Computed values

SnSe2 [R-3m]
functional: SevenNet-l3i5+D3(BJ) (machine-learned potential)
volume per atom: 26.6 A^3/atom
observed: SnSe2 (P-3m1): volume = 25.73 Å³/atom (diffraction)

RbInAsH [P63mc]
functional: HSE06
volume per atom: 26.6 A^3/atom

Na2LiAu3C6 [R32]
functional: LAK
volume per atom: 19.4 A^3/atom

HfZrS2Se2 [C2/m]
functional: r2SCAN+D3(BJ)
volume per atom: 24.0 A^3/atom

Pb3In2O5Se [P4/mmm]
functional: LDA
volume per atom: 16.8 A^3/atom

HgCdSe2 [P3m1]
functional: r²SCAN
volume per atom: 29.3 A^3/atom

Nb3Ni4 [I4/mmm], -1.5% biaxial strain in the (110) plane
functional: CHGNet 0.3.0 (machine-learned potential)
volume per atom: 13.9 A^3/atom

lead dioxide [I41/amd], +3% biaxial strain parallel to (100)
functional: WC
volume per atom: 17.6 A^3/atom
observed: unstrained PbO2 (P42/mnm): volume = 13.88 Å³/atom (diffraction)

Ge6Se5Te [C2/m], +0.5% uniaxial strain along [010]
functional: GGA-PBEsol
volume per atom: 22.2 A^3/atom

BaNiCl6 [R-3m], at 2 GPa
functional: r²SCAN
volume per atom: 22.9 A^3/atom

CuGaCl4 [I-4]
functional: WC
volume per atom: 24.3 A^3/atom
observed: CuGaCl4 (P-42c): volume = 24.90 Å³/atom (288 K, diffraction)

CoCu2Sb8 [P-1]
functional: r²SCAN
volume per atom: 24.6 A^3/atom

CoRu5Sn6 [C2/m], +1.2% biaxial strain parallel to (001)
functional: CHGNet 0.3.0 (machine-learned potential)
volume per atom: 19.6 A^3/atom

TbOF [Cmme]
functional: PET-OMat-S (machine-learned potential)
volume per atom: 12.1 A^3/atom

Sr6AlInO2 [Fm-3m], -0.75% biaxial strain parallel to (001)
functional: GGA-PBEsol
volume per atom: 27.0 A^3/atom

TiNbCo5Ni [Pmm2]
functional: GGA-PBEsol
volume per atom: 11.4 A^3/atom

wolframite-type manganese molybdate, -0.75% biaxial strain parallel to (001)
functional: GGA-PBEsol
volume per atom: 10.8 A^3/atom
observed: unstrained MnMoO4 (C2/m): volume = 14.23 Å³/atom (diffraction)

Ca2NiAu3Ga4 [P-4m2], +2.4% biaxial strain parallel to (100)
functional: MACE-MPA-0 (machine-learned potential)
volume per atom: 20.3 A^3/atom

C5H13O3P [P21/c], at 2 GPa
functional: rVV10
volume per atom: 7.8 A^3/atom
observed: C5H13O3P (P21/c) at ambient pressure: volume = 8.98 Å³/atom (100 K, diffraction)

K3SiH7 [P4/mbm]
functional: PET-MAD-S 1.6 (machine-learned potential)
volume per atom: 13.9 A^3/atom

TaNbAsP [Cm]
functional: GGA-PBEsol
volume per atom: 16.3 A^3/atom

NiGeO3 [Cmcm]
functional: rigid-ion Morse (force field)
volume per atom: 9.3 A^3/atom

Ag4In [R-3m]
functional: MACE-MPA-0 (machine-learned potential)
volume per atom: 19.4 A^3/atom

Mg2BeCd2HgS6 [Pm]
functional: SCAN
volume per atom: 22.3 A^3/atom

Ba2FeF6 [I4/mmm]
functional: GGA-PBEsol
volume per atom: 15.1 A^3/atom

TiMoCo6 [P-6m2], -3% biaxial strain parallel to (0001)
functional: SevenNet-l3i5 (machine-learned potential)
volume per atom: 11.1 A^3/atom

MgZn2SeTe2 [P3m1]
functional: GGA-PBEsol
volume per atom: 27.6 A^3/atom

AlGa2N3 [Cmc21]
functional: GGA-PBEsol
volume per atom: 11.1 A^3/atom

C4H8N2O4 [C2/m]
functional: PET-MAD-S 1.6+D3(BJ) (machine-learned potential)
volume per atom: 9.2 A^3/atom
observed: volume = 9.35 Å³/atom (diffraction)

FeBi2F8 [C2/m], +0.5% biaxial strain in the (001) plane
functional: r²SCAN
volume per atom: 14.6 A^3/atom

LaPtPb2Si [I4mm], +2.4% uniaxial strain along [110]
functional: optB88-vdW
volume per atom: 26.0 A^3/atom

Hf3TiO8 [R-3m], at 16 GPa
functional: MACE-MPA-0+D3(BJ) (machine-learned potential)
volume per atom: 9.8 A^3/atom